DFT results

Formula, Symmetry, Case, Theory, Remark, Volume per atom [Å3/atom], measured
Pb2Zn2S3Se, P3m1, -, GGA-PBEsol, -, 26.2, -
HfPd, Pm-3m, -, r²SCAN, -, 18.0, -
rhombohedral Zn₂SSe, R-3m, -, PET-MAD-S 1.6 (machine-learned potential), -, 17.4, -
moschelite (HgI), I4/mmm, at 3 GPa, rev-vdW-DF2, -, 31.7, "HgI (I4/mmm) at ambient pressure: volume = 34.92 Å³/atom (150 K, diffraction)"
orthorhombic HfZrNb₂Si₄, Pmmm, at 6 GPa, GGA-PBEsol, -, 15.7, -
hexagonal manganese antimonide, P6₃/mmc, at 7.5 GPa, LDA, -, 16.5, -
tetragonal titanium diselenide, P4₂/nmc, -, GGA-PBEsol, -, 20.6, TiSe2 (P-3m1): volume = 21.60 Å³/atom (diffraction)
hexagonal tantalum disilicide, P6/mmm, -, GGA-PBEsol, -, 14.4, TaSi2 (P6422): volume = 14.47 Å³/atom (diffraction)
HfSiO4, P-3m1, -, GGA-PBEsol, -, 22.3, HfSiO4 (I41/amd): volume = 10.73 Å³/atom (diffraction)
stishovite (silicon dioxide), -, -, GGA-PBE, -, 8.0, volume = 7.75 Å³/atom (diffraction)
rhombohedral KCrSe₂, R-3m, +1% biaxial strain in the (0001) plane, GGA-PBE, -, 24.2, -
WMo6CrN8, Pm, -2% biaxial strain in the (001) plane, PET-OMat-S (machine-learned potential), -, 9.6, -
monoclinic tin(IV) chloride, P2/c, -, PBE+D3(BJ), doubtful, 27.2, -
anatase hafnia, I4₁/amd, -, GGA-PBE, -, 14.4, HfO2 (P21/c): volume = 11.53 Å³/atom (diffraction)
orthorhombic SnSi₃Ge₄, Amm2, -1% biaxial strain in the (001) plane, CHGNet 0.3.0 (machine-learned potential), -, 23.7, -
orthorhombic lead(II) bromide, Cmce, +3% biaxial strain in the (001) plane, LDA, -, 33.9, unstrained PbBr2 (Pnma): volume = 30.32 Å³/atom (diffraction)
tetragonal protactinium tetrabromide, I4₁/amd, -, r²SCAN, -, 32.2, volume = 30.98 Å³/atom (diffraction)
tetragonal SrCa₆Cd, P4/mmm, +1.6% biaxial strain in the (001) plane, GGA-PBEsol, -, 37.8, -
tetragonal Cs₂YAgCl₆, I4/mmm, -, GGA-PBEsol, -, 29.4, -
tetragonal CsInClBr, P4mm, -, GGA-PBEsol, -, 31.7, -
beta-sodium disulfide, -, +3% biaxial strain in the (0001) plane, PBE+D3(BJ), -, 22.0, unstrained NaS (R-3m): volume = 26.23 Å³/atom (diffraction)
hexagonal PbZnTe₂, P-6m2, at 1.5 GPa, PET-MAD-S 1.6+D3(BJ) (machine-learned potential), -, 34.8, -
rhombohedral GaAlP₂, R3m, +3.6% biaxial strain in the (0001) plane, r2SCAN+D4, -, 21.3, -
wurtzite aluminum antimonide, -, +1% biaxial strain in the (11-20) plane, WC, -, 30.0, unstrained AlSb (F-43m): volume = 28.86 Å³/atom (diffraction)
tetragonal HfZrSi₂O₈, I-4m2, +3% biaxial strain in the (001) plane, optB88-vdW, -, 11.4, -
Ba2HgTeO6, Fm-3m, -, GGA-PBEsol, -, 15.1, -
D022 NbGa₃, -, -, r²SCAN, -, 15.7, "volume = 15.65 Å³/atom (293 K, diffraction)"
KNaNiF4, Fmm2, at 5 GPa, PET-OMat-S (machine-learned potential), -, 13.4, -
CoNi2Si6, Immm, -, PET-OMat-S (machine-learned potential), -, 13.0, -
TaMoRu3Co3, Pm, -, r²SCAN, -, 12.9, -
monoclinic SnSSe, C2/m, +1% uniaxial strain along [010], PET-OMAD-S+D3(BJ) (machine-learned potential), -, 22.5, -
trigonal lanthanum silver oxysulfide, P3m1, at 0.5 GPa, LAK, doubtful: this method may have relaxed the cell to another structure than the given one, 22.9, LaAgOS (P4/nmm) at ambient pressure: volume = 18.74 Å³/atom (diffraction)